First-principles data

Task: estimate the PBEsol+SOC result for a (10-10) slab of hexagonal Re2C [P63/mmc] (9.9 Å slab).
Answer: computed band gap 0.0 eV

Task: estimate the GGA-PBEsol result for a neutral Cs antisite on the I site in cubic CsI [Fm-3m] (cell size N_atoms = 32).
Answer: average outward relaxation of the first-neighbor shell around the defect 0.272 Å and maximum host-atom displacement 0.272 Å

Q: What does LDA give for trigonal PdNiAl3 [P3m1]?
A: The near-Fermi-level density of states (DOS, window half-width ≈ 0.2 eV) is 0.245 states/eV per atom, the GH is 81.02 GPa, the Hill Young's modulus EH is 205.8 GPa, the C11 is 244.4 GPa, the C12 is 101.4 GPa and the C13 is 89.94 GPa.

Q: What does SCAN give for a (100) slab of tetragonal YTaO4 [I-4m2] (8.0 Å slab)?
A: The computed lowest direct band-gap energy E_dir is 4.353 eV.
Experiment gives bulk YTaO4 (C2/c) a band gap of 5.0 eV (transmittance).

Task: estimate the GGA-PBEsol result for tetragonal ordered Mg0.25Cd0.25Zn0.5O [I-42m].
Answer: density 5.368 g cm⁻³, average nearest-neighbor distance ⟨dNN⟩ 1.998 Å, unit cell dimension a 4.711 Å, c-axis length 9.242 Å, average nearest-neighbor distance around Cd (CN = 4) 2.184 Å and average nearest-neighbor distance around Mg (CN = 4) 1.965 Å

Q: What does GGA-PBE give for a (111) slab of fluorite-type PtSn2 [Fm-3m] (7.6 Å slab)?
A: The average nearest-neighbor distance ⟨dNN⟩ is 2.805 Å, the slab thickness between the outermost nuclei is 5.663 Å and the smallest interatomic separation is 2.766 Å.

Q: What does GGA-PBEsol give for orthorhombic HfTa3Se8 [Pmmm]?
A: The density is 8.049 g cm⁻³, the average nearest-neighbor distance ⟨dNN⟩ is 2.540 Å, the unit cell dimension a is 3.488 Å, the b is 8.931 Å, the c-axis length is 8.962 Å and the average nearest-neighbor distance around Se (CN = 3) is 2.569 Å.

Q: What does GGA-PBE give for the (001) surface of bcc Fe [Im-3m] (8.5 Å film) (remark: doubtful)?
A: The near-Fermi-level density of states (DOS, window half-width ≈ 0.2 eV) is 1.101 states/eV per atom.

Task: estimate the PET-MAD-S 1.6 (machine-learned potential) result for TiSiC2 [P3m1].
Answer: atomic volume 12 Å³/atom

Q: What does GGA-PBEsol give for Ga6P5As [C2] (remark: doubtful: it includes the strain energy of another functional's geometry)?
A: The E_f is -0.4 eV per atom.

Q: What does HSE06 give for a (101) slab of tetragonal Ba3Sc2O6 [I4/mmm] (12.1 Å slab)?
A: The valence band maximum below the vacuum level is 5.0 eV.

Task: estimate the HSE06@PBE result for substitutional N on the O site (site 3 of 4) in triclinic LaB2O4Cl [P-1] (1-in-16 replacement).
Answer: computed widest gap in the density of states around EF 4.163 eV, computed E_LUMO − E_HOMO 2.411 eV, net spin magnetization integrated over the cell 1 μ_B and largest atomic spin magnetic moment 0.285 μ_B